Computed values

Calculations on YCoSn (Pnma, orthorhombic) with GGA-PBEsol (remark: the magnetic order is undecided) yield a largest atomic moment of 0.42 μB, a magnetisation of 0.00 T, a size of the spin polarisation at Fermi level of 0.0 % and a lead of parallel spins over the best other order of -3 meV per magnetic atom. Calculations on GeSbI$_{2}$ (P$\bar{3}$m1, trigonal) with r2SCAN+rVV10 yield a calculated band gap of 1.06 eV. With r2SCAN+U+rVV10, we obtain for Rb2LiMoCl6 (P-6m2) a calculated band gap of 3.13 eV. Calculations on orthorhombic bismuth chromite (element: Cr) with PBEsol+U+V (U and V by linear response) yield a largest moment of an atom by PBEsol+U+V of 2.49 μB. Calculations on CrCoP (Pnma) with GGA-PBE yield a volume of 11.4 Å³/atom. With HSE, we obtain for mercury(I) tellurite (Pma2, orthorhombic) a calculated band gap of 2.97 eV. With r2SCAN+D3, we obtain for Lu$_{2}$Al$_{2}$C$_{3}$ (R$\bar{3}$m, rhombohedral) a formation energy of -0.58 eV/atom. With GGA-PBE, we obtain for B1 scandium antimonide a formation energy of -0.95 eV/atom. In experiments on ScSb (Fm-3m), the formation enthalpy is -224 kJ/mol, or -1.161 eV/atom (298 K, direct synthesis calorimetry). Calculations on BaSrAuCl$_{2}$F$_{3}$ (Cmme, orthorhombic) with r²SCAN yield a formation energy of -3.00 eV/atom. With GGA-PBE, we obtain for La$_{3}$B$_{2}$N$_{4}$ (Immm, orthorhombic) a formation energy of -1.31 eV/atom. Calculations on Na$_{2}$CrCl$_{4}$ (P2$_{1}$/c, monoclinic) with GGA-PBE yield a formation energy of -1.47 eV/atom. Calculations on FeNi4Th (#216) with r²SCAN yield a formation energy of -0.17 eV/atom. Calculations on Li$_{2}$TaNbSe$_{4}$ (P$\bar{6}$m2, hexagonal) with r2SCAN+rVV10 yield a volume of 18.0 Å³/atom. Calculations on BaZn2Sn2 (P4/nmm) with GGA-PBE yield a volume of 26.3 Å³/atom. As measured, BaZn2Sn2 (P4/nmm) has a volume of 24.92 Å³/atom (diffraction). Calculations on MnInGaS$_{4}$ (P3m1, trigonal) with r²SCAN yield a magnetisation with spins free to turn of 0.00 T and a net moment per magnetic atom with spins free to turn of 0.00 μB. Calculations on Cs$_{2}$ZnSn (Cmcm, orthorhombic) with r²SCAN yield a formation energy of -0.26 eV/atom.